First-principles data

compound & space group & case & experimental value & functional & remark & result \\
\hline
CdLaAu2Zn2 & P-3m1 & +0.75% uniaxial strain along [11-20] & - & DFT-r2SCAN & - & avg. transverse strain ε$_T$ -0.272 % \\
cubic CoRhTaZn & F$\bar{4}$3m, No. 216 & +2.4% (110) biaxial strain & - & DFT-PBEsol & - & magnetic moment 0.12 μ_B/atom \\
AlB$_2$Mn$_2$ MAB phase & - & +2.4% (100) biaxial strain & unstrained AlB2Mn2 (Cmmm): volume 9.35 Å³/atom (diffraction) & DFT-HSE06 & doubtful: the cells may be in different spin or electronic states, so their differences needn't come from the stated change & average volume per atom 9.1 A^3/atom \\
ScCuGa2 & Cmcm & - & - & BEEF-vdW & - & density of states N(E) averaged over approximately E$_F$ ± 0.2 eV 0.452 states/eV per atom \\
monoclinic BeSe$_2$Zn & Cm, No. 8 & under uniaxial strain of -0.8% in the [010] direction & - & DFT-HSE06 & - & maximum first-shell Be–neighbour separation r$_{max}$ 2.272 angstrom; avg. transverse strain ε$_T$ 0.192 % \\
CaMgS2 & Pmmn & - & - & DFT-r2SCAN & - & harmonic average of the effective mass of holes over crystal directions 0.654 m_0; VRH shear modulus G 18.19 GPa; aggregate Young's modulus Y (VRH) 49.53 GPa; ν$_H$ 0.362; longitudinal sound velocity v$_l$ (polycrystalline) 5.818 km/s \\
monoclinic C$_8$HfMo$_2$TaZr$_4$ & C2/m, No. 12 & -2% (001) biaxial strain & - & PBEsol+DMFT & - & maximum dynamically screened moment of a d shell in the paramagnetic state 0.114 μ_B; maximum short-time (τ = 0) d-shell moment 1.735 μ_B; quasiparticle mass renormalization 1.055 \\
cubic Mg$_2$NY$_6$ & Fm$\bar{3}$m, No. 225 & -1.6% (001) biaxial strain & - & DFT-PBEsol & - & average volume per atom 25.3 A^3/atom \\
rhombohedral Sb$_2$Sn$_2$Sr & R$\bar{3}$m, No. 166 & - & - & MACE-MPA-0 (machine-learned potential) & - & enthalpy of formation -0.40 eV/atom \\
tetragonal CIn$_2$S & I$\bar{4}$2d, No. 122 & - & - & DFT-PBEsol & - & enthalpy of formation 0.15 eV/atom \\
tetragonal Co$_2$MoTi & I$\bar{4}$m2, No. 119 & 10 GPa & - & WC & doubtful: it includes the strain energy of another functional's geometry & enthalpy relative to the I4/mmm phase 66.85 meV/atom \\
ZrV2Te4 & C2/m & - & - & DFT-r2SCAN & not the ground state & magnetic moment 0.68 μ_B/atom \\
monoclinic AgInSn & C2/m, No. 12 & - & - & DFT-PBEsol & - & density of states N(E) averaged over approximately E$_F$ ± 0.2 eV 0.448 states/eV per atom \\
half-Heusler GePtTi & - & +1.2% (110) biaxial strain & - & PET-OMat-S (machine-learned potential) & - & strain energy per atom 3.949 meV/atom; mean in-plane normal stress in the tension-positive convention 2.887 GPa \\
monoclinic Ge$_5$Se$_{12}$Sn & C2, No. 5 & under uniaxial strain of -1% in the [100] direction & - & DFT-PBEsol & - & average volume per atom 29.4 A^3/atom \\
monoclinic I$_2$Pb$_3$SeTe & Cm, No. 8 & - & - & DFT-HSE06 & - & calculated band-gap energy 1.80 eV \\
cubic In$_7$Pt$_3$ & Im$\bar{3}$m, No. 229 & - & - & DFT-r2SCAN & - & enthalpy of formation -0.53 eV/atom \\
orthorhombic GaHf$_3$MnSb$_2$Zr$_2$ & Amm2, No. 38 & ferromagnetic configuration & - & MS1 & doubtful: it includes the strain energy of another functional's geometry & enthalpy of formation -0.46 eV/atom \\
rhombohedral Al$_2$CZn & R$\bar{3}$m, No. 166 & - & - & vdW-DF3-opt2 & doubtful: it includes the strain energy of another functional's geometry & enthalpy of formation 0.07 eV/atom \\
orthorhombic Fe$_2$NbP$_2$Zr & Pmn2$_1$, No. 31 & under +4.5% shear between [001] and [010] & - & DFT-HSE06 & - & calculated band-gap energy 0.00 eV \\
OsTlBr6 & R-3m & +1.5% uniaxial strain along [11-20], other dimensions held & - & DFT-r2SCAN & doubtful & CBM effective mass 2.15 m_0 \\
trigonal Ba$_2$CN$_2$H$_2$ & P$\bar{3}$m1, No. 164 & - & - & HSE06+BSE & - & E$_b$ (lowest direct exciton) 0.890 eV; energy of the lowest optically active exciton 3.442 eV; 589 nm refractive index with excitonic contributions included 2.076 \\
MgCu2GeSe4 & I-42m & - & - & DFT-r2SCAN & - & lattice parameter a 5.718 angstrom; unit-cell parameter c 11.07 angstrom; volumetric mass density 4.956 g/cm^3; mean NN distance 2.428 angstrom \\
tetragonal GeIr$_2$SiSr$_2$ & P4mm, No. 99 & - & - & TPSS & - & optical reflectivity at a wavelength of 589 nm 42.48 %; index of refraction at 589 nm 2.481; extinction coefficient at 589 nm 2.266; index of refraction at 193 nm 1.483; extinction coefficient at 193 nm 1.677 \\